trigonal ordered ZnS0.5Se0.5 (P3m1) by PBE → calculated band gap 1.59 eV
fluorite CdF2 (Fm-3m), at the lattice parameters of CaF2 by LDA → calculated band gap 2.93 eV [experimental value: unstrained CdF2 (cubic fluorite, Fm-3m): band gap = 8.0 eV]
cubic LuBr2 (Fm-3m) by PBE → calculated band gap 0.00 eV
LiBGeO4 (I-4), +1.6% biaxial strain in the (001) plane, other dimensions held by PBEsol → calculated band gap 4.53 eV
tetragonal InBP2 (P-4m2) by HSE06 → calculated band gap 0.77 eV
tetragonal TiTaB2 (P4/mmm), at the lattice parameters of TiTaC2 by PBEsol → calculated band gap 0.00 eV
B3 BeTe, under an applied pressure of 2 GPa by HSEsol → calculated band gap 2.47 eV [experimental value: BeTe (zincblende, F-43m) at ambient pressure: band gap = 2.7 eV]
2H-SnS2, +1.6% (0001) biaxial strain, out-of-plane dimension fixed by PBE+D3(BJ) → calculated band gap 1.10 eV [experimental value: unstrained SnS2 (P-3m1): band gap = 2.34 eV (indirect absorption edge at 5-300 K)]
zinc-blende ZnSe (F-43m), -1% biaxial strain in the (001) plane by PBEsol → calculated band gap 1.24 eV [experimental value: unstrained ZnSe (zincblende, F-43m): band gap = 2.67 eV]
trigonal TiNbCN (P3m1) by PBEsol → calculated band gap 0.00 eV
tetragonal RuCuAl2 (P4/mmm) by r2SCAN → calculated band gap 0.00 eV
chalcopyrite AgInS2 (I-42d) by PBE → calculated band gap 0.33 eV [experimental value: band gap = 1.9 eV (chalcopyrite)]
delafossite AgInO2 (R-3m), at 10 GPa by PBEsol → calculated band gap 0.38 eV [experimental value: AgInO2 (3-layer polytype, R-3m) at ambient pressure: band gap = 2.1 eV (powder, diffuse reflectance)]
Be2C (Fm-3m) by PBE → calculated band gap 1.18 eV
cubic BaF2 (Fm-3m) by PBE → calculated band gap 6.55 eV [experimental value: band gap = 10.5 eV]
stishovite (SiO2) by PBEsol+D3(BJ) → calculated band gap 5.35 eV [experimental value: optical gap = 8.75 eV (single crystal, 290 K, optical absorption threshold)]